Computed values

PBEsol run on GeSi2 (P3m1), +2% uniaxial strain along [0001], other dimensions held finished: electron effective mass m* = 0.27 mₑ
mBJ run on beta-Sn3N4 (P63/m) finished: electron effective mass m* = 0.15 mₑ
PBEsol run on scheelite-type AgTcO4, +1% uniaxial strain along [001] finished: electron effective mass m* = 1.03 mₑ
PBEsol run on Cd3ZnSe4 (P3m1) finished: electron effective mass m* = 0.06 mₑ
revPBE run on trirutile MgTa2O6 finished: electron effective mass m* = 1.68 mₑ
r²SCAN run on ScInN2 (R-3m) finished: electron effective mass m* = 0.73 mₑ
GLLB-SC run on rutile SnO2 (P42/mnm) finished: electron effective mass m* = 0.23 mₑ [lab value: electron mass = 0.3 m_e (density-of-states)]
r²SCAN run on Na3AlP2 (C2/c), -3% biaxial strain in the (001) plane finished: electron effective mass m* = 0.50 mₑ
PBEsol run on Pb3ZrTi2O9 (Pm) (remark: doubtful) finished: electron effective mass m* = 0.96 mₑ
PBEsol run on InGaO3 (R32), +1% biaxial strain in the (0001) plane finished: electron effective mass m* = 0.17 mₑ
PBE run on Al3BN4 (Cmc21) finished: electron effective mass m* = 0.57 mₑ
PBEsol run on SiO2 (Pna21), +2.4% uniaxial strain along [001] finished: electron effective mass m* = 0.54 mₑ [lab value: SiO2 (amorphous): electron mass = 0.5 m_e (film, tunnelling effective mass, thermally grown thin oxide, Fowler-Nordheim tunnelling)]
optB88-vdW run on Cd3Zn2S3Se2 (Cm), +2.25% uniaxial strain along [001] finished: electron effective mass m* = 0.10 mₑ
GFN1-xTB (tight binding) run on SiC (P63/mmc) finished: electron effective mass m* = 0.65 mₑ [lab value: SiC (phase not stated): electron mass = 0.6 m_e]
LAK run on InGaN2 (Pmn21) finished: electron effective mass m* = 0.11 mₑ
LAK run on GaAlBN3 (P3m1), at 6 GPa finished: electron effective mass m* = 0.42 mₑ
PBE run on LaGaAl2O6 (R3) finished: electron effective mass m* = 0.37 mₑ
PBE run on Sr2HfSnO6 (I4/m) finished: electron effective mass m* = 0.38 mₑ
PBE run on wurtzite ZnS (P63mc), -2.4% uniaxial strain along [11-20] finished: electron effective mass m* = 0.18 mₑ [lab value: unstrained ZnS (P63mc): electron mass = 0.28 m_e (experimental value quoted from Madelung's 1992 compilation)]
PBE+D3(BJ) run on Al4S3Se3 (P2/m), -0.75% uniaxial strain along [100] finished: electron effective mass m* = 0.29 mₑ
rev-vdW-DF2 run on ZnSn3O4 (P4mm) finished: electron effective mass m* = 0.57 mₑ
r²SCAN run on perovskite NaMgF3 (Pnma), +4.5% uniaxial strain along [100] finished: electron effective mass m* = 0.54 mₑ
r²SCAN run on BaCaHf2O6 (Fm-3m) finished: electron effective mass m* = 0.51 mₑ
PBE run on KBiHf2O6 (Pmm2), -3% uniaxial strain along [010] finished: electron effective mass m* = 0.55 mₑ